Simulation summary

orthorhombic In4Te3 [No. 58] by DFT-PBEsol -> atomic volume 31.1 Å³ per atom [observed: volume = 31.62 Å³/atom (diffraction)]
CsCl-type TlBr [Pm-3m] by DFT-r2SCAN -> unit cell dimension a 3.997 angstrom [observed: a = 3.986 Å (cubic, 298 K, asymmetric X-ray film method)]
cubic UO2 by RPBE -> unit cell dimension a 5.461 angstrom [observed: a = 5.47 Å (298 K)]
cyanospinel K2HgC4N4 by HSEsol -> calculated band gap 7.47 eV
Ni2NbSn [Fm-3m] by PBE+D3 -> atomic volume 14.4 Å³ per atom [observed: volume = 14.58 Å³/atom (diffraction)]
columbite-type Nb2MgO6, based on the r²SCAN-rVV10 crystal structure by DFT-r2SCAN -> electronic dielectric constant 4.57
normal spinel Al2MgO4 by r2SCAN+D4 -> C33 286 GPa, C44 156 GPa, C66 156 GPa [observed: C44 = 157.58 GPa (spinel, single crystal, 298 K)]
CsCl-type TlI by r2SCANh -> unit cell dimension a 4.243 angstrom [observed: a = 4.2 Å (cP2)]